Computed values

compound	symmetry	case	theory	remark	calculated bandgap [eV]	measured
monoclinic AlNbO4	C2/m	-	HSE06@PBE	-	5.6	-
ScAsSe2Te	R3m	on the lattice of ScSbSe2Te	DFT (PBEsol)	-	0.3	-
perovskite-type RbNbO3	Amm2	-	DFT (r2SCAN)	-	2.6	-
Ge₅Si₃	#156	-	PBEsol0	-	1.5	-
Sn₂CN₄	#41	-	PBE0@PBE	-	3.6	-
Sn₂Si₆C₇Ge	#156	biaxial ε_∥ = +2.4%, (0001) plane	DFT (PBE)	-	0.0	-
Sn2SrCaTi4O12	I4/mmm	-	hybrid DFT (HSE06)	-	2.4	-
lead strontium tin oxide (PbSrSn₂O₆)	#25	-	HSE06@PBE	-	2.6	-
ZB InAs	-	-	r2SCAN+D4	doubtful: the gap is so narrow that the bands may be crossed or inverted	0.1	band gap 0.36 eV
GeSiO4	Cmmm	+1% biaxial strain in the (001) plane	DFT (PBEsol)	-	2.8	-
GeSb2S4	-	sheet, +1% biaxial strain in its plane	WC	-	0.0	-
MgGeO₃	#155	using the MgSnO₃ cell parameters	PBE0@PBE	-	4.0	unstrained MgGeO3 (Pbca): optical gap 5.68 eV (polycrystal, 295 K, diffuse reflectance)
SnGeSi₂O₈	#6	-	GW (G₀W₀@PBE)	-	4.2	-
BN	#187	+1% strain along the [112̄0] axis, no transverse cell relaxation	GW (G₀W₀@PBE)	-	5.7	unstrained BN (P-6m2): optical gap 6.04 eV (deep-UV cryogenic micro-photoluminescence of the exciton)
NaAgH₂O₂	#28	-	mBJ	-	2.7	-
BaPSe₃	#14	uniaxial strain ∥ [001]: +0.8%	HSE06@PBE	-	3.1	-